DFT results

Co5FeSc2Si2 in P4/mbm by DFT-r2SCAN => cell volume per atom 13.1 Å^3/atom
PdAuTl3 in P3m1 by r²SCAN+rVV10 => cell volume per atom 23.2 Å^3/atom
Sr2CoWO6 in P21/c by r²SCAN+U => cell volume per atom 12.5 Å^3/atom; vs measured: volume = 12.39 Å³/atom (diffraction)
Pd9Au2Hg2InSb2 in Amm2 by DFT-r2SCAN => cell volume per atom 17.8 Å^3/atom
Zr8Ru2N5 in P4/mmm by DFT-r2SCAN => cell volume per atom 14.2 Å^3/atom
Ge2NbF9 in P-3c1 by r²SCAN+rVV10 => cell volume per atom 15.2 Å^3/atom
Ge2SeS in P21/m by r²SCAN+rVV10 => cell volume per atom 22.4 Å^3/atom
SnCo2Ti2Te in P-4m2 by r²SCAN+rVV10 => cell volume per atom 16.6 Å^3/atom